DFT results

crystal	symmetry	case	expt.	functional	remark	result
Sn2SiC	No. 8	-	-	WC	doubtful: it includes the strain energy of another functional's geometry	formation energy 0.54 eV per atom
VNb2Ta3N6	No. 174	[0001] axis strained uniaxially by -0.5%	-	DFT-PBEsol	-	volume 10.9 Å³ per atom
NbRu	P4/mmm	-1% uniaxial strain along [110]	-	DFT-PBEsol	without LO-TO splitting	highest zone-center phonon 165 cm⁻¹
W2Nb2SSe7	No. 156	-	-	r2SCAN+D3(BJ)	-	volume 20.9 Å³ per atom
Pt2Sr	No. 227	-	-	PET-OMAD-S (machine-learned potential)	-	volume 19.4 Å³ per atom
AlIn2PAs2	No. 44	-	-	DFT-PBE	-	lattice constant a 4.191 Å; lattice constant b 4.212 Å; lattice constant c 17.89 Å; density 4.600 g/cm³; mean distance to the nearest neighbour 2.544 Å
YScTa2O8	P2	+0.8% biaxial strain in the (001) plane	-	GLLB-SC	doubtful	hole mass (harmonic mean over directions) 3.113 m_e
ordered AlTe0.5Se0.5	No. 160	-	-	DFT (LDA)	-	hole mass (harmonic mean over directions) 0.306 m_e
SnPbO2Te	No. 107	-	-	DFT-PBEsol	-	volume 19.2 Å³ per atom
zinc-blende CdTe	F-43m	-1.2% biaxial strain in the (001) plane	-	WC	-	energy relative to the unstrained cell 1.313 meV/atom; mean in-plane stress, positive in tension -0.510 GPa
ordered Sn0.125Ge0.875	No. 25	-	-	DFT-PBEsol	-	lowest optical phonon at the zone centre (negative if imaginary) 54.31 cm⁻¹
Bi2Te2Se	-	nanosheet	-	DFT-PBE	-	lowest optical phonon at the zone centre (negative if imaginary) 34.40 cm⁻¹
ordered Zr0.25Ti0.75O2	No. 21	[010] axis strained uniaxially by +0.5%	-	PBEsol+U	doubtful	hole mass (harmonic mean over directions) 2.703 m_e
Nb2C (diniobium carbide)	No. 164	-	NbC0.5 (alloy, orthorhombic): band gap = 0 eV (a metal, no gap)	RPBE	-	calculated band gap 0.00 eV
ordered Ge0.5Si0.5O2	No. 65	(100) biaxial strain, ε = -0.5%	-	PET-OMAD-S (machine-learned potential)	-	energy relative to the unstrained cell 0.892 meV/atom; mean in-plane stress, positive in tension -3.416 GPa
MoHfS4	No. 187	-1.5% biaxial strain parallel to (0001), zero out-of-plane strain	-	PBE+D3(BJ)	doubtful	density of states within about 0.2 eV of the Fermi level 0.127 states/eV per atom
AlGa2LuO6	No. 146	-	-	MACE-MPA-0+D3(BJ) (machine-learned potential)	-	lowest optical phonon at the zone centre (negative if imaginary) 140.8 cm⁻¹
cubic lithium sulfide	-	+2% biaxial strain parallel to (001), zero out-of-plane strain	-	AM05	-	lowest optical phonon at the zone centre (negative if imaginary) 298.9 cm⁻¹; mean electronic relative permittivity 3.842; long-wavelength refractive index (mean over directions) 1.960; birefringence (extraordinary less ordinary index) -0.004
α-boron	No. 166	-2.4% biaxial strain parallel to (10-10), zero out-of-plane strain	unstrained B (phase not stated): band gap = 1.5 eV (approximate)	GW (G0W0 from PBE)	-	calculated band gap 1.75 eV
ordered In0.75Ga0.25Sb	No. 8	-	-	MACE-MPA-0 (machine-learned potential)	-	volume 34.4 Å³ per atom
B2NSb	No. 156	-	-	PET-OMat-S (machine-learned potential)	-	formation energy 0.77 eV per atom
RuPO3	-	nanosheet	-	DFT-r2SCAN	-	largest spin moment on one atom 0.000 μB
alpha-copper indium diselenide	-	-	volume = 24.29 Å³/atom (diffraction)	PET-MAD-S 1.6 (machine-learned potential)	-	volume 24.6 Å³ per atom
HfTiC2	P4/mmm	-	-	DFT-PBEsol	-	formation energy -0.91 eV per atom